## SnSi2Ge3 in Imm2, -2% uniaxial strain along [010]
GLLB-SC results
theoretical direct gap Eg,dir: 0.860 eV

## GeSc4Te7 in P-3m1, +1.6% biaxial strain in the (0001) plane, other dimensions held
rev-vdW-DF2 results
theoretical direct gap Eg,dir: 1.002 eV

## BrCu in P6_3mc
WC results
theoretical direct gap Eg,dir: 0.440 eV
observed: BrCu (F-43m): band gap 3.08 eV (direct)

## delafossite CuInO2 in R-3m, +1% biaxial strain in the (0001) plane
DFT-PBE results
theoretical direct gap Eg,dir: 0.639 eV

## ordered Ge0.5Si0.5O2 in P2_1
DFT (LDA) results
theoretical direct gap Eg,dir: 4.170 eV

## Li2CdZnF6 in R3, +2.4% uniaxial strain along [11-20], other dimensions held
HSE06@PBE results
theoretical direct gap Eg,dir: 6.223 eV

## AlN in P6_3/mmc, at 3 GPa
B3LYP results
theoretical direct gap Eg,dir: 4.354 eV
observed: AlN (F-43m): smallest direct gap 5.93 eV (film, spectroscopic ellipsometry)

## Al3As2N in I-4m2
DFT-HSE06 results
theoretical direct gap Eg,dir: 0.883 eV

## OPb in Pmn2_1
MS2 results
theoretical direct gap Eg,dir: 1.777 eV
observed: OPb (P4/nmm): smallest direct gap 2.84 eV (300 K, optical absorption)

## AgAsAuK4Sb in Cm, -0.75% biaxial strain in the (001) plane
GLLB-SC results
theoretical direct gap Eg,dir: 2.532 eV

## YScAlN3 in P3m1, -1.6% biaxial strain in the (10-10) plane
DFT-PBEsol results
theoretical direct gap Eg,dir: 1.320 eV

## RbS2Y in R-3m, -1% biaxial strain in the (11-20) plane
GW (G₀W₀@PBE) results
theoretical direct gap Eg,dir: 4.438 eV